Computed values

At the PET-OMAD-S (machine-learned potential) level, LuTaO4 (P2/c) (-3% (001) biaxial strain) shows a strain energy per atom of 13.87 meV atom⁻¹ and an avg. in-plane stress (+ = tension) of -6.433 GPa.
At the DFT (PBEsol) level, A15 Nb3Al (-1% (001) biaxial strain) shows a N(E) within ~0.2 eV of EF of 1.346 states/eV per atom, a strain energy per atom of 1.151 meV atom⁻¹ and an avg. in-plane stress (+ = tension) of -2.281 GPa.
At the TPSS level, TiNi3Si3Ge (Pm) (with the lattice vectors of TiPt3Si3Ge) shows a N(E) within ~0.2 eV of EF of 0.694 states/eV per atom.
At the DFT (r2SCAN) level, SnSi4CGe4 (R3m) shows a heat of formation of 0.3 eV/atom.
At the DFT (PBE) level, ordered Ga0.4Al0.6P (I-4m2) (under 6 GPa) shows a unit cell dimension a of 3.813 Å, a lattice parameter c of 26.89 Å, a density ρ of 3.188 g/cm3, a nearest-neighbor distance averaged over all atoms of 2.332 Å, a shortest center-to-vertex distance in the Al coordination polyhedron of 2.331 Å and a maximum first-shell bond length around aluminum of 2.334 Å.
At the DFT (PBE) level, LaGa2 (P6/mmm) shows a N(E) within ~0.2 eV of EF of 0.538 states/eV per atom and a ⟨vF⟩ of 4.696 10⁵ m/s.
At the DFT (LDA) level, Se (P3_121) (-3% (0001) biaxial strain) shows a strain energy per atom of 8.255 meV atom⁻¹ and an avg. in-plane stress (+ = tension) of -1.735 GPa.
At the DFT (PBEsol) level, Sc3In2N5 (R-3m) (-1.2% uniaxial strain along [0001]) shows an average lateral strain of 0.251 %.
At the rigid-ion Morse (force field) level, BaSr2Sn3O9 (P4/mmm) (-3% biaxial strain in the (001) plane) shows a strain energy per atom of 26.69 meV atom⁻¹ and an avg. in-plane stress (+ = tension) of -11.11 GPa.
At the rSCAN level, HfZr2SiO8 (Pmmm) shows a me* of 0.60 m_0.
According to DFT (LDA), CdI2-type MgI2 (P-3m1) (+1.2% (0001) biaxial strain) has a hole conductivity effective mass (directional harmonic mean) of 0.574 m_0.
At the MACE-MPA-0 (machine-learned potential) level, NaBiO2 (C2/m) shows a cell volume per atom of 18 Å³/atom. When NaBiO2 (C2/c) is measured, the volume is 15.60 Å³/atom (diffraction).